DFT results

## Sb2Se2S [Pnma]
r2SCAN+rVV10 results
calculated band gap E_g: 1.2 eV
experiment: Sb2Se2S (alloy, Pnma): band gap 1.25 eV (nanostructure, optical absorption)

## La5Bi3Al8O24 [R3]
HSE06 results
calculated band gap E_g: 4.9 eV

## V2Mo3O14 [P3]
HSE06 results
calculated band gap E_g: 3.2 eV

## PbSn3Se4 [Pm]
HSE06 results
calculated band gap E_g: 1.0 eV

## K4Sn2Sb2BrCl [R3m]
HSE06+D3 results
calculated band gap E_g: 1.7 eV

## Cd3Zn5Br16 [P2/m]
r2SCAN+rVV10 results
calculated band gap E_g: 3.6 eV

## Sr2HgGe [Fm-3m]
HSE06 results
remark: without spin-orbit coupling
calculated band gap E_g: 0.2 eV

## Li2AgIn2AlTe6 [I-42d]
HSE06 results
calculated band gap E_g: 2.1 eV

## Mn2Co4GeSi [P4/mmm]
r2SCAN results
calculated band gap E_g: 0.0 eV

## PbHfS3 [R3c]
G0W0 with spin-orbit coupling results
calculated band gap E_g: 2.0 eV

## chalcopyrite BeSiN2
HSE06 results
calculated band gap E_g: 4.9 eV

## cubic ZrV2O7 [Pa-3]
HSE06 results
calculated band gap E_g: 4.0 eV
experiment: optical gap 2.05 eV (ceramic, 298 K, UV-vis absorption)

## K3AgAl4O8 [P2_1/c]
HSE06 results
calculated band gap E_g: 3.9 eV

## AgCuZnAlSe4 [I-4]
r2SCAN+rVV10 results
calculated band gap E_g: 0.0 eV

## LiYMg18Se20 [P3m1]
HSE06 results
calculated band gap E_g: 0.1 eV

## CdZnSi2P4 [I-4]
HSE06 results
calculated band gap E_g: 2.1 eV

## B2P2O7F2 [P1]
HSE06 results
calculated band gap E_g: 9.0 eV

## Sn3TeS6 [C2]
vdW-DF3-opt2 results
calculated band gap E_g: 0.3 eV

## ZrNb2 [P4/nmm]
r2SCAN+D4 results
calculated band gap E_g: 0.0 eV

## SiO2 [R32]
HSE06 results
calculated band gap E_g: 7.5 eV
experiment: SiO2 (quartz, P3121): band gap 9.0 eV (approximate)

## VRu [P4/nmm]
r2SCAN results
calculated band gap E_g: 0.0 eV
experiment: VRu (CsCl type, Pm-3m): band gap 0 eV (a metal, no gap)

## ordered Ga0.25Al0.75Se [P3m1]
HSEsol results
calculated band gap E_g: 2.0 eV

## BeB2S4 [I-4]
r2SCAN results
calculated band gap E_g: 2.7 eV

## ordered In0.75Ga0.25Sb [P-43m]
r2SCAN+rVV10 results
calculated band gap E_g: 0.1 eV